When EuCuSn2 (#63) is calculated with DFT (PBEsol), the plasma energy ħω_p per spin is 2.1 eV, the density of states at the Fermi level per spin is 0.28 per eV per atom, the λ_ep in each spin channel is 0.33 and the electron–phonon transport coupling constant λ_tr for carriers of either spin is 0.34.
When Mo3B2 (#127) is calculated with DFT (r2SCAN), the ħΩ_p is 5.8 eV, the RMS Fermi speed is 0.57 ×10⁶ m/s, the Allen–Dynes logarithmically averaged phonon energy is 26 meV, the ħω̄_2 is 33 meV, the electron-phonon coupling constant λ times mean square phonon energy is 730 meV² and the λ-weighted median phonon energy is 24 meV.
When Mo5B2P (#140) is calculated with DFT (r2SCAN), the ħΩ_p is 5.0 eV, the RMS Fermi speed is 0.45 ×10⁶ m/s, the Allen–Dynes logarithmically averaged phonon energy is 18 meV, the ħω̄_2 is 24 meV, the electron-phonon coupling constant λ times mean square phonon energy is 630 meV² and the λ-weighted median phonon energy is 19 meV.
When alpha-tungsten diphosphide is calculated with PBEsol + SOC, the ħΩ_p is 2.7 eV, the RMS Fermi speed is 0.40 ×10⁶ m/s, the N_↑(E_F) + N_↓(E_F) is 0.24 per eV per atom, the electron–phonon coupling constant λ is 0.32, the transport e-ph coupling strength (λ_tr) is 0.33 and the λ_tr-weighted median phonon energy is 26 meV.
When LiCaSn (#187) is calculated with PBEsol + SOC, the plasma energy ħω_p along a is 2.4 eV and the ω_p (E ∥ c) is 2.3 eV.
When Sc2Ir5P2 (P4/mmm) is calculated with PBEsol + SOC, the plasma energy ħω_p along a is 3.3 eV and the ω_p (E ∥ c) is 2.8 eV.
We ran DFT (r2SCAN) on Sc3ZrN4 (#65) and found that its plasma energy ħω_p along a is 5.1 eV, its plasma frequency along the b axis is 4.9 eV and its ω_p (E ∥ c) is 5.1 eV.
We ran DFT (r2SCAN) on Y4ZnTe3 (Cmmm) and found that its plasma energy ħω_p along a is 2.6 eV, its plasma frequency along the b axis is 2.5 eV and its ω_p (E ∥ c) is 2.2 eV.
When iridium ditelluride (IrTe2) (#164) is calculated with PBEsol + SOC, the ħΩ_p is 4.6 eV, the RMS Fermi speed is 0.56 ×10⁶ m/s, the Allen–Dynes logarithmically averaged phonon energy is 11 meV, the ħω̄_2 is 13 meV, the electron-phonon coupling constant λ times mean square phonon energy is 120 meV² and the λ-weighted median phonon energy is 10 meV. Experimentally, it has a plasma energy of 4.84 eV (roughly, in the basal plane, at 300 K, by optical reflectance, on a single crystal).
We ran DFT (r2SCAN) on Y2Rh2CuSi3 (#38) and found that its ħΩ_p is 3.9 eV, its RMS Fermi speed is 0.50 ×10⁶ m/s, its N_↑(E_F) + N_↓(E_F) is 0.39 per eV per atom, its electron–phonon coupling constant λ is 0.31, its transport e-ph coupling strength (λ_tr) is 0.34 and its λ_tr-weighted median phonon energy is 17 meV.
When La5B2N6 (C2/m) is calculated with DFT (r2SCAN), the ħΩ_p is 1.9 eV, the RMS Fermi speed is 0.49 ×10⁶ m/s, the N_↑(E_F) + N_↓(E_F) is 0.09 per eV per atom, the electron–phonon coupling constant λ is 0.24, the transport e-ph coupling strength (λ_tr) is 0.21 and the λ_tr-weighted median phonon energy is 28 meV.
When Sc4C2SbSe (#187) is calculated with PBEsol + SOC, the plasma energy ħω_p along a is 4.0 eV and the ω_p (E ∥ c) is 0.70 eV.
When La2NiSb4 (#115) is calculated with DFT (r2SCAN), the ħΩ_p is 3.6 eV, the RMS Fermi speed is 0.52 ×10⁶ m/s, the N_↑(E_F) + N_↓(E_F) is 0.52 per eV per atom, the electron–phonon coupling constant λ is 0.40, the transport e-ph coupling strength (λ_tr) is 0.44 and the λ_tr-weighted median phonon energy is 12 meV.
We ran DFT (r2SCAN) on V7Si (#139) and found that its ħΩ_p is 3.8 eV, its RMS Fermi speed is 0.22 ×10⁶ m/s, its Allen–Dynes logarithmically averaged phonon energy is 20 meV, its ħω̄_2 is 23 meV, its electron-phonon coupling constant λ times mean square phonon energy is 690 meV² and its λ-weighted median phonon energy is 20 meV.
When LaPdSb2 (#129) is calculated with PBEsol + SOC, the plasma energy ħω_p along a is 4.0 eV and the ω_p (E ∥ c) is 2.2 eV.
We ran PBEsol + SOC on ThPd2Ge2 (I4/mmm) and found that its plasma energy ħω_p along a is 4.2 eV and its ω_p (E ∥ c) is 6.0 eV.
When orthorhombic vanadium hemicarbide is calculated with DFT (r2SCAN), the ħΩ_p is 2.5 eV, the RMS Fermi speed is 0.24 ×10⁶ m/s, the Allen–Dynes logarithmically averaged phonon energy is 29 meV, the ħω̄_2 is 39 meV, the electron-phonon coupling constant λ times mean square phonon energy is 460 meV² and the λ-weighted median phonon energy is 28 meV.
We ran PBEsol + SOC on VWMo6 (#123) and found that its ħΩ_p is 6.7 eV, its RMS Fermi speed is 0.71 ×10⁶ m/s, its Allen–Dynes logarithmically averaged phonon energy is 24 meV, its ħω̄_2 is 26 meV, its electron-phonon coupling constant λ times mean square phonon energy is 200 meV² and its λ-weighted median phonon energy is 25 meV.
We ran DFT (r2SCAN) on CaPd2Al3 (P6/mmm) and found that its ħΩ_p is 4.3 eV, its RMS Fermi speed is 0.57 ×10⁶ m/s, its N_↑(E_F) + N_↓(E_F) is 0.38 per eV per atom, its electron–phonon coupling constant λ is 0.35, its transport e-ph coupling strength (λ_tr) is 0.35 and its λ_tr-weighted median phonon energy is 18 meV.
When Zr5Al3C (#193) is calculated with DFT (r2SCAN), the ħΩ_p is 3.5 eV, the RMS Fermi speed is 0.36 ×10⁶ m/s, the N_↑(E_F) + N_↓(E_F) is 0.69 per eV per atom, the electron–phonon coupling constant λ is 1.20, the transport e-ph coupling strength (λ_tr) is 1.36 and the λ_tr-weighted median phonon energy is 6.3 meV.
When ZrTiN2 (P4/mmm) is calculated with DFT (r2SCAN), the ħΩ_p is 7.7 eV, the RMS Fermi speed is 0.78 ×10⁶ m/s, the Allen–Dynes logarithmically averaged phonon energy is 23 meV, the ħω̄_2 is 32 meV, the electron-phonon coupling constant λ times mean square phonon energy is 1100 meV² and the λ-weighted median phonon energy is 20 meV.
We ran DFT (r2SCAN) on cubic Laves phase ThMg2 and found that its ħΩ_p is 3.7 eV, its RMS Fermi speed is 0.41 ×10⁶ m/s, its Allen–Dynes logarithmically averaged phonon energy is 7.1 meV, its ħω̄_2 is 11 meV, its electron-phonon coupling constant λ times mean square phonon energy is 79 meV² and its λ-weighted median phonon energy is 6.5 meV.
When ScAg3 (#59) is calculated with DFT (r2SCAN), the ħΩ_p is 4.6 eV, the RMS Fermi speed is 0.57 ×10⁶ m/s, the N_↑(E_F) + N_↓(E_F) is 0.44 per eV per atom, the electron–phonon coupling constant λ is 0.21, the transport e-ph coupling strength (λ_tr) is 0.22 and the λ_tr-weighted median phonon energy is 12 meV.
We ran DFT (r2SCAN) on Pd2Si (P-62m) and found that its plasma energy ħω_p along a is 4.2 eV and its ω_p (E ∥ c) is 5.1 eV. When Pd2Si (P-62m) is measured, the plasma energy is 2.8 eV (Drude fit to optical constants).
We ran DFT (r2SCAN) on La7Ni3 (#186) and found that its ħΩ_p is 1.8 eV, its RMS Fermi speed is 0.20 ×10⁶ m/s, its Allen–Dynes logarithmically averaged phonon energy is 6.2 meV, its ħω̄_2 is 7.9 meV, its electron-phonon coupling constant λ times mean square phonon energy is 74 meV² and its λ-weighted median phonon energy is 6.6 meV.
We ran PBEsol + SOC on tungsten digermanide (WGe2) (#139) and found that its ħΩ_p is 3.4 eV, its RMS Fermi speed is 0.42 ×10⁶ m/s, its N_↑(E_F) + N_↓(E_F) is 0.36 per eV per atom, its electron–phonon coupling constant λ is 0.40, its transport e-ph coupling strength (λ_tr) is 0.40 and its λ_tr-weighted median phonon energy is 16 meV.
We ran DFT (r2SCAN) on SrPt3P (P4/nmm) and found that its ħΩ_p is 3.7 eV, its RMS Fermi speed is 0.47 ×10⁶ m/s, its Allen–Dynes logarithmically averaged phonon energy is 3.5 meV, its ħω̄_2 is 6.3 meV, its electron-phonon coupling constant λ times mean square phonon energy is 160 meV² and its λ-weighted median phonon energy is 2.9 meV.
We ran DFT (r2SCAN) on AlTi3N4 (#221) and found that its ħΩ_p is 6.7 eV, its RMS Fermi speed is 0.66 ×10⁶ m/s, its N_↑(E_F) + N_↓(E_F) is 0.37 per eV per atom, its electron–phonon coupling constant λ is 0.73, its transport e-ph coupling strength (λ_tr) is 1.13 and its λ_tr-weighted median phonon energy is 23 meV.
We ran DFT (r2SCAN) on BaAl2Si2 (#139) and found that its ħΩ_p is 2.9 eV, its RMS Fermi speed is 0.64 ×10⁶ m/s, its N_↑(E_F) + N_↓(E_F) is 0.19 per eV per atom, its electron–phonon coupling constant λ is 0.25, its transport e-ph coupling strength (λ_tr) is 0.27 and its λ_tr-weighted median phonon energy is 16 meV.
We ran DFT (r2SCAN) on Ti2ZnN MAX phase and found that its ħΩ_p is 3.7 eV, its RMS Fermi speed is 0.38 ×10⁶ m/s, its Allen–Dynes logarithmically averaged phonon energy is 18 meV, its ħω̄_2 is 30 meV, its electron-phonon coupling constant λ times mean square phonon energy is 420 meV² and its λ-weighted median phonon energy is 16 meV.
We ran PBEsol + SOC on SrPtGe3 (#107) and found that its plasma energy ħω_p along a is 4.7 eV and its ω_p (E ∥ c) is 4.0 eV.
We ran PBEsol + SOC on Ta2Nb3Mo2 (#166) and found that its ħΩ_p is 6.4 eV, its RMS Fermi speed is 0.51 ×10⁶ m/s, its Allen–Dynes logarithmically averaged phonon energy is 17 meV, its ħω̄_2 is 20 meV, its electron-phonon coupling constant λ times mean square phonon energy is 230 meV² and its λ-weighted median phonon energy is 19 meV.